tetragonal LiLaRu$_{2}$O$_{6}$ (P4/mmm) (at a pressure of 20 GPa) was studied in PET-OMat-S (machine-learned potential), where its cell volume per atom equals 11.0 Å3/atom. Within PBE, rhombohedral Ti$_{2}$Si$_{3}$C$_{3}$Sn$_{2}$ (R3m) is found to have a cell volume per atom of 15.9 Å3/atom. orthorhombic La$_{3}$TiAl$_{2}$O$_{9}$ (Cmmm) (under biaxial strain of +0.8% in the (001) plane) was studied in r²SCAN, where its cell volume per atom equals 11.4 Å3/atom. rhombohedral PbSi$_{4}$Ge$_{5}$ (R3m) was studied in MACE-MPA-0 (machine-learned potential), where its cell volume per atom equals 23.5 Å3/atom. Within CHGNet 0.3.0 (machine-learned potential), monoclinic ordered Cd$_{2}$P$_{3}$I$_{0.5}$Cl$_{0.5}$ (C2) is found to have a cell volume per atom of 24.3 Å3/atom. t-tellurium was studied in PET-OMat-S+D3(BJ) (machine-learned potential), where its cell volume per atom equals 32.7 Å3/atom. When it is measured, the volume is 33.94 Å³/atom (diffraction). Within PBE+U, orthorhombic Ag$_{2}$MnOF$_{4}$ (Cmcm) is found to have a cell volume per atom of 16.3 Å3/atom. Within r2SCAN+D3(BJ), orthorhombic NbMo$_{3}$Se$_{8}$ (Pmm2) (under biaxial strain of -0.75% in the (001) plane) is found to have a cell volume per atom of 20.5 Å3/atom. trigonal YScGa$_{2}$O$_{6}$ (P-3m1) was studied in PBEsol, where its cell volume per atom equals 11.6 Å3/atom. rhombohedral SrTiNi$_{2}$Sb$_{2}$ (R3m) was studied in BLYP, where its cell volume per atom equals 22.6 Å3/atom. Within PBE, tetragonal ordered Hg$_{0.75}$Zn$_{0.25}$S$_{0.5}$Se$_{0.5}$ (I4/mmm) is found to have a cell volume per atom of 22.1 Å3/atom. Within r²SCAN, hexagonal niobium arsenide (NbAs) (P-6m2) is found to have a cell volume per atom of 17.6 Å3/atom. As measured, NbAs (I41md) has a volume of 17.39 Å³/atom (diffraction).